Ba2HfSbO6 (R3m) / HSE / computed smallest direct gap 3.34 eV
Li2ZnGeS4 (Pmn21) / HSE / computed smallest direct gap 3.42 eV; vs experiment: Li2ZnGeS4 (β, monoclinic, Pc): band gap = 3.49 eV
AgNO3·H2O (P1) / HSE / computed smallest direct gap 4.13 eV
MgAl2GeSb4 (I-4) / HSE / computed smallest direct gap 0.75 eV
tantalum borate (TaBO4) (I4_1/amd) / HSE / computed smallest direct gap 5.34 eV
Ge4Ir2S5 (Cmc21) / HSE / computed smallest direct gap 2.32 eV
barium iodide (BaI2) (P-62m) / HSE / computed smallest direct gap 3.96 eV
RbCuO2 (Cmcm) / HSE / computed smallest direct gap 3.42 eV
NaInTi2O6 (Pmc21) / HSE / computed smallest direct gap 4.48 eV / density 5.14 g/cc / decomposition energy (negative if stable) 45 meV atom⁻¹
cesium tetrafluoroantimonate(III) (CsSbF4) (Pmmn) / HSE / computed smallest direct gap 5.92 eV
MgGa2Te4 (I-42m) / r2SCAN+rVV10 / computed smallest direct gap 0.96 eV
RuPSe (P21/c) / HSE / computed smallest direct gap 1.49 eV
r-boron nitride (R3m) / HSE / computed smallest direct gap 6.11 eV; vs experiment: BN (hexagonal (h-BN), P63/mmc): smallest direct gap = 6.4 eV (film, 300 K, photocurrent spectroscopy)
Be2TaN3 (P-3m1) / HSE / computed smallest direct gap 2.44 eV
MgThS3 (Cmcm) / HSE / computed smallest direct gap 2.30 eV / density 5.52 g/cc
gallium selenide (GaSe) (C2/m) / HSE / computed smallest direct gap 2.16 eV; vs experiment: GaSe (mixed γ-ε): smallest direct gap = 2.13 eV (single crystal, 1.5 K, at zone centre, mixed γ-ε stacking, exciton series fit)
Mg4O3(CN2) (R-3m) / HSE / computed smallest direct gap 5.04 eV
Cs2AgGaF6 (Fm-3m) / HSE / computed smallest direct gap 4.86 eV
SnS (Pnma) / HSE06+D3 / computed smallest direct gap 1.24 eV / density 5.40 g/cc / decomposition energy (negative if stable) -101 meV atom⁻¹; vs experiment: smallest direct gap = 1.39 eV (alpha-SnS, orthorhombic Pnma, single crystal, 27 K, spectroscopic ellipsometry), density = 5.08 g/cm³ (orthorhombic)
InAlO3 (P6_3/mmc) / HSE / computed smallest direct gap 4.39 eV
Rb3Lu2(AsO4)3 (R-3c) / r²SCAN / computed smallest direct gap 4.77 eV
H3B3O3 (R3) / HSE / computed smallest direct gap 7.37 eV
Tm(OH)2Cl (P2_1/m) / HSE (remark: 4f levels left out) / computed smallest direct gap 6.25 eV
Sr3Co(CN)3 (P6_3/m) / HSE / computed smallest direct gap 2.03 eV